Calculated properties

Task: estimate the PBE+D3(BJ) result for ZrMoS4 (P-6m2) (uniaxial [0001] strain of +1.6%).
Answer: energy relative to the unstrained cell 0.626 meV/atom and uniaxial stress, positive in tension 0.788 GPa

Task: estimate the MACE-MPA-0 (machine-learned potential) result for YPdInO4 (I4mm).
Answer: volume 12.9 Å³ per atom

Q: What does GGA-PBE give for LiOsGe2O6 (Fm-3m) (in the unit cell of LiOsPb2O6)?
A: The density of states within about 0.2 eV of the Fermi level is 0.332 states/eV per atom.

Task: estimate the GGA-PBE result for HfNiPb5 (P4/mmm).
Answer: calculated band gap 0.00 eV

Task: estimate the GGA-PBEsol result for Mn3NiCu2Al6 (P2/m) (at 4.5 GPa).
Answer: calculated band gap 0.00 eV

Q: What does GGA-PBEsol give for Ge3S2Se (P-3m1)?
A: The elastic constant C44 is 73.28 GPa, the Poisson's ratio (Hill average) is 0.204, the longitudinal speed of sound in a polycrystal is 5.255 km/s, the transverse speed of sound in a polycrystal is 3.203 km/s and the elastic Debye temperature is 389.2 K.

Task: estimate the AM05 result for MnNiAgGe (F-43m).
Answer: energy of formation 0.11 eV per atom

Q: What does GGA-PBEsol give for ordered GaP0.25As0.5Sb0.25 (Cm) (remark: doubtful)?
A: The elastic Debye temperature is 320.2 K.

Q: What does GGA-PBEsol give for ordered Hf0.25Zr0.75C (Pm-3m)?
A: The density of states within about 0.2 eV of the Fermi level is 0.134 states/eV per atom, the shear modulus (Hill average) is 175.9 GPa, the Young's modulus (Hill average) is 424.6 GPa, the elastic constant C11 is 509.7 GPa, the elastic constant C12 is 107.3 GPa and the elastic constant C44 is 160.8 GPa.

Q: What does GGA-PBE give for FeCd15Al4 (R3)?
A: The energy of formation is 0.11 eV per atom.

Task: estimate the GGA-PBE result for InSb-I ((111)-plane biaxial strain: -1%) (remark: without LO-TO splitting).
Answer: top optical phonon 168 cm⁻¹
When unstrained InSb (zinc blende, F-43m) is measured, the highest zone-centre phonon is 180 cm⁻¹ (Raman spectroscopy).

Q: What does SCAN give for Mg2AuCd (Fm-3m)?
A: The energy of formation is -0.49 eV per atom.

Task: estimate the GGA-PBE result for a 2D sheet of SnO2.
Answer: ionization potential 8.32 eV

Task: estimate the DFT-LDA result for a 2D sheet of MoS2.
Answer: calculated smallest direct gap 1.810 eV

Q: What does B3LYP give for SrY2Si2 (P4mm) (remark: doubtful: the step to a band edge, which was taken from another method's bands, may not hold here)?
A: The calculated band gap is 1.01 eV.

Q: What does Stillinger-Weber (force field) give for Cd3SSeTe (P3m1) (-1% biaxial strain in the (11-20) plane)?
A: The volume is 28.3 Å³ per atom.